First-principles data

Formula & Symmetry & System & Functional & Result & experimental value \\
\hline
NbV₃ & P4/nmm, no. 129 & - & MS1 & volume 14.5 Å³/atom & - \\
Fe2CoPd & Cmmm & +1.5% biaxial strain in the (001) plane & DFT-PBEsol & magnetic moment 1.88 μB/atom & - \\
Li₂RhGa & F4̄3m, no. 216 & +2.4% biaxial strain in the (001) plane & DFT-r2SCAN & volume 13.5 Å³/atom & unstrained Li2RhGa (F-43m): volume 13.72 Å³/atom (diffraction) \\
scandium monophosphide (ScP) & P6₃/mmc, no. 194 & - & PET-OMat-S (machine-learned potential) & volume 19.4 Å³/atom & ScP (Fm-3m): volume 18.74 Å³/atom (diffraction) \\